Calculated properties

Al7Sb5As2 in R3m, (0001)-plane biaxial strain: -2% | r2SCAN | average volume per atom 26.8 A^3/atom
CsCdIrCl6 in P312 | vdW-DF-cx | average volume per atom 30.8 A^3/atom
CF4 in C2/c | vdW-DF-cx | average volume per atom 12.7 A^3/atom [lab value: volume = 13.28 Å³/atom (diffraction)]
BeZnPb2As4 in I-42m | PBEsol+D3 | average volume per atom 24.0 A^3/atom